Calculated properties

formula, symmetry, theory, volume [Å³ per atom], experiment
CrBe31C16, I-43m, DFT-r2SCAN, 6.9, -
Pt2ZnAl, I4/mmm, DFT-r2SCAN, 14.2, -
Ba7Nb6O21, R-3m, DFT-r2SCAN, 14.2, -
rhombohedral yttrium oxide fluoride, R-3m, DFT-r2SCAN, 13.1, volume = 13.10 Å³/atom (diffraction)
SrCa2F6, P-3m1, r2SCAN+rVV10, 14.2, -
NdYMgSiO6, P2_1, DFT-r2SCAN, 10.6, -
Ni3Ga4Ge3, Im-3m, DFT-r2SCAN, 14.9, -
Ba3TiSnS7, P6_3, DFT-r2SCAN, 29.0, -
YInSe2, R-3m, HSE06+D3, 26.9, -
ferric antimonate, P2/c, r2SCANh, 12.2, -
Ba6Ti3O10(O2)2, C2/c, r2SCAN+rVV10, 14.4, -
barium monosilicide, P2_12_12_1, DFT-r2SCAN, 31.4, BaSi (Cmcm): volume = 30.97 Å³/atom (diffraction)
In3Bi, I-42d, r2SCAN+rVV10, 28.4, -
FeNi2Rh, P4/mmm, DFT-r2SCAN, 11.9, -
K2CeY2Zr2O10, I4/mmm, DFT-r2SCAN, 14.9, -
Y2ZnSe4, Pnma, r2SCAN+rVV10, 27.0, -